According to r2SCAN, V2CrGaO6 (R3) has an average volume per atom of 9.9 Å3/atom.
At the EAM (force field) level, TiW4 (I4/m) shows a Hill-averaged shear modulus GH of 129.1 GPa, an E_VRH of 329.7 GPa, an elastic constant C11 of 408.3 GPa, an elastic constant C12 of 149.4 GPa, an elastic constant C13 of 170.7 GPa and an elastic constant C33 of 417.0 GPa.
According to r2SCAN, Ti3Co2PdSi3 (Amm2) has an E_f of -0.76 eV/atom.
At the HSE06+D3(BJ) level, V2Zr2Se7Te (Pm) (keeping the Hf2Zr2Se7Te lattice) shows a magnetic moment of 0.23 Bohr magnetons per atom.
At the LDA level, In2GaPAs2 (I-4m2) shows a wavenumber of the lowest-lying optical phonon at the Brillouin zone centre (negative if imaginary) of 58.13 cm-1.
According to HSE06, InNbP2O8 (C2/m) has an average volume per atom of 16.4 Å3/atom.
At the r2SCAN level, MgHg2ZnTe4 (Pmm2) shows an E_f of -0.49 eV/atom.
At the PBEsol level, CrRu8 (I4/mmm) shows a wavenumber of the lowest-lying optical phonon at the Brillouin zone centre (negative if imaginary) of 135.0 cm-1.
At the r2SCAN level, RbTlCu2F6 (I422) (at 4 GPa) shows an average volume per atom of 13.1 Å3/atom.
According to r²SCAN+rVV10, CuV2Se6 (C2/m) (keeping the CuNb2Se6 lattice) has a density of states N(E) averaged over approximately EF ± 0.2 eV of 0.475 states/eV per atom.
At the SG4 level, ScIn3C3 (P6_3/mmc) shows an average volume per atom of 15.1 Å3/atom.
According to r²SCAN+rVV10, Ni3GeTe2 (P6_3/mmc) has an average volume per atom of 18.1 Å3/atom.
According to PBEsol, CoPdSn2 (P-3m1) has an average volume per atom of 18.0 Å3/atom.
According to HSE06, Ti2ScN (R-3m) has an E_f of -0.92 eV/atom.
At the r²SCAN-L level, TaRhCoPt (Pmmm) (uniaxially strained by +1% along [001]) shows a density of states N(E) averaged over approximately EF ± 0.2 eV of 0.329 states/eV per atom, a mean magnitude of the group velocity on the Fermi surface of 3.918 10⁵ m/s, a spin polarization near the Fermi level of -67.05 % and a largest local magnetic moment (spin contribution) of 0.924 μB.
According to r2SCAN, Ba2GaFe3O8 (P3) (remark: not the ground state) has an E_f of -2.13 eV/atom.
According to AM05, Ag3PO4 (P-43m) has an E_f of -0.95 eV/atom. As measured, Ag3PO4 (P-43n) has a formation enthalpy of -988.31 kJ/mol.
According to r2SCAN, Hg2GeSe4 (I-42m) has an average volume per atom of 28.8 Å3/atom. In experiments on Hg2GeSe4 (I-4), the volume is 25.93 Å³/atom (diffraction).
According to r2SCAN, WMn2 (Fd-3m) has a unit-cell edge length a of 6.633 angstrom, a crystallographic density Dx of 13.37 g/cm³ and a nearest-neighbor distance averaged over all atoms of 2.480 angstrom.
At the PBEsol level, TaNb5Mo6 (Immm) (-1.5% biaxial strain parallel to (100)) shows a density of states N(E) averaged over approximately EF ± 0.4 eV of 0.660 states/eV per atom, an energy relative to the unstrained structure of 8.253 meV atom⁻¹ and a mean in-plane normal stress in the tension-positive convention of -5.196 GPa.
According to HSE06, Mg2PbHg4S7 (R3m) has a calculated Eg (direct) of 1.153 eV.
According to LDA, RhNiAl (P3m1) has an average volume per atom of 12.6 Å3/atom.
At the PBEsol level, Li2RhGa (F-43m) (-1.2% biaxial strain parallel to (001)) shows a crystallographic density Dx of 5.946 g/cm³, a nearest-neighbor distance averaged over all atoms of 2.567 angstrom, a distance from lithium to the closest atom in its first coordination shell of 2.567 angstrom, a maximum distance from Li to its first-shell neighbors of 2.567 angstrom and a strain perpendicular to the (001) plane of 1.575 %.
At the MS1 level, SrIn (R-3m) (initialized in the R-3m phase) shows an average volume per atom of 37.6 Å3/atom.